Calculated properties

| Compound | Symmetry | Case | Method | Remark | Result | lab value |
|---|---|---|---|---|---|---|
| As₂Ga₂InSb | Imm2, no. 44 | +1% biaxial strain in the (001) plane | DFT (PBEsol) | - | lowest zone-center optical phonon frequency (negative if imaginary) 45.10 cm-1 | - |
| WMoS2Te2 | P-6m2 | - | DFT (LDA) | without LO-TO splitting | maximum zone-center phonon frequency (no LO-TO splitting) 437 cm-1 | - |
| CdGeIn₂O₆ | P-6m2, no. 187 | at 10 GPa | DFT (PBE) | - | N(E) within ~0.2 eV of E_F 0.086 states/eV per atom | - |
| Ba₂O₆PbSn | P4/mmm, no. 123 | P4/mmm order with 33% unlike pairs | TPSS | doubtful: it includes the strain energy of another functional's geometry | energy relative to the Fm-3m ordering 6.638 meV atom⁻¹ | - |
| yttrium tantalate | P-4m2, no. 115 | - | PET-OMAD-S (machine-learned potential) | - | V/N 11.2 Å³ per atom | YTaO4 (P2/c): volume 12.25 Å³/atom (diffraction) |
| FPTa | P3m1, no. 156 | - | PBE+D3(BJ) | - | V/N 16.3 Å³ per atom | - |
| AsFeSb | Pmn2₁, no. 31 | - | DFT (LDA) | - | V/N 16.7 Å³ per atom | - |
| Cu₂FeSe₄Ti | I-42m, no. 121 | - | DFT (PBEsol) | - | E_f -0.37 eV/atom | - |
| S₆SnV₂ | - | isolated sheet | DFT (PBE) | - | work function 5.89 eV | - |
| B₃In₂N₃P₂ | Cm, no. 8 | at 5 GPa | DFT (PBE) | - | m_h* (harmonic average over directions) 0.604 m_0 | - |
| H₂HfMoO₆ | R-3, no. 148 | - | DFT (PBE) | - | lowest zone-center optical phonon frequency (negative if imaginary) -1486 cm-1 | - |
| IrNa₈O₈Pt | P4/m, no. 83 | +1.2% uniaxial strain along [110] | DFT (PBEsol) | doubtful: a missing or small moment may come from starting with too little spin, or none | calculated band gap 0.00 eV | - |
| boron nitride | P-6m2, no. 187 | +1.6% biaxial strain in the (0001) plane, other dimensions held | rev-vdW-DF2 | - | total energy per atom referenced to zero strain 14.50 meV atom⁻¹; average of the two in-plane principal stresses (tension taken as positive) 16.14 GPa | - |
| SiSn₂ | Imma, no. 74 | -0.5% uniaxial strain along [010] | DFT (r2SCAN) | - | N(E) within ~0.2 eV of E_F 0.060 states/eV per atom; total energy per atom referenced to zero strain 0.213 meV atom⁻¹; uniaxial stress (+ tensile, − compressive) -0.435 GPa | - |
| CdO₂Sn | P4mm, no. 99 | - | PBE+D3(BJ) | - | m_e* 0.37 m_0 | - |
| AuInSb₂ | R3m, no. 160 | - | DFT (LDA) | - | N(E) within ~0.2 eV of E_F 0.659 states/eV per atom; mean magnitude of the group velocity on the Fermi surface 5.739 10⁵ m/s | - |
| InN₃ScY | I4mm, no. 107 | -1% biaxial strain in the (100) plane | DFT (PBEsol) | - | calculated minimum direct band gap 0.493 eV | - |
| Ge2TiSnO6 | I4mm | at 6 GPa | DFT (r2SCAN) | - | lattice parameter a 5.298 angstrom; lattice constant c 8.807 angstrom; mass per unit volume 5.479 g cm⁻³; mean nearest-neighbor separation 1.946 angstrom; ⟨d_NN⟩ (Ti site, 6-fold coordination) 1.974 angstrom | - |
| CSTl₂V | P-6m2, no. 187 | - | HSEsol | - | magnetic moment per atom 0.20 μB per atom | - |
| HfVN2 | Imm2 | - | DFT (PBEsol) | - | magnetic moment per atom 0.17 μB per atom | - |
| TiCoNi2Al2 | Amm2 | - | r²SCAN+rVV10 | - | N(E) within ~0.2 eV of E_F 0.596 states/eV per atom | - |
| YRu2Si2 | I4/mmm | at 4 GPa | RPBE | - | N(E) within ~0.2 eV of E_F 0.527 states/eV per atom | - |
| titanium trialuminide | P4/mmm, no. 123 | - | DFT (PBEsol) | - | V/N 16.1 Å³ per atom | - |
| C₅NbTa₂W₂ | C2/m, no. 12 | +0.75% uniaxial strain along [001] | DFT (r2SCAN) | - | lattice parameter a 10.40 angstrom; b 3.121 angstrom; lattice constant c 7.723 angstrom; mass per unit volume 13.42 g cm⁻³; mean nearest-neighbor separation 2.181 angstrom; shortest bond length from W to its first coordination sphere 2.144 angstrom | - |
| cubic perovskite CsCdF3 | Pm-3m | +2% biaxial strain in the (111) plane | DFT (PBEsol) | - | V/N 18.0 Å³ per atom | - |
| Co₂Fe₃Ni | P4/mmm, no. 123 | - | DFT (PBEsol) | - | E_f 0.01 eV/atom | - |
| Hf₂Mg₄N₈SiSn | P1, no. 1 | - | DFT (PBE) | - | V/N 13.3 Å³ per atom | - |
| Au₃Li | I4/mmm, no. 139 | - | DFT (PBE) | - | mass per unit volume 14.53 g cm⁻³; mean nearest-neighbor separation 2.847 angstrom; lattice parameter a 4.027 angstrom; lattice constant c 8.430 angstrom; ⟨d_NN⟩ (Au site, 12-fold coordination) 2.892 angstrom | - |
| Sn4Ge7Si | P3m1 | -0.8% biaxial strain in the (0001) plane | GFN1-xTB (tight binding) | - | total energy per atom referenced to zero strain 1.162 meV atom⁻¹; average of the two in-plane principal stresses (tension taken as positive) -0.821 GPa | - |
| Ba₂BiCoO₆ | I4/mmm, no. 139 | - | PBE+U | - | V/N 14.6 Å³ per atom | - |
| C15b Laves phase Cu₄MgSn | - | at 16 GPa | PET-MAD-S 1.6 (machine-learned potential) | - | V/N 12.7 Å³ per atom | - |
| FeNi | Pm-3m, no. 221 | - | DFT (PBE) | - | N(E) within ~0.2 eV of E_F 1.572 states/eV per atom; mean magnitude of the group velocity on the Fermi surface 2.457 10⁵ m/s; electron spin polarization in an energy window around E_F -81.53 %; highest spin moment of any atom 2.791 μB; energy relative to the CuPt-type phase 76.69 meV atom⁻¹ | FeNi (alloy, Fm-3m): ordered moment 2.6 μB (for Fe, neutron diffuse scattering) |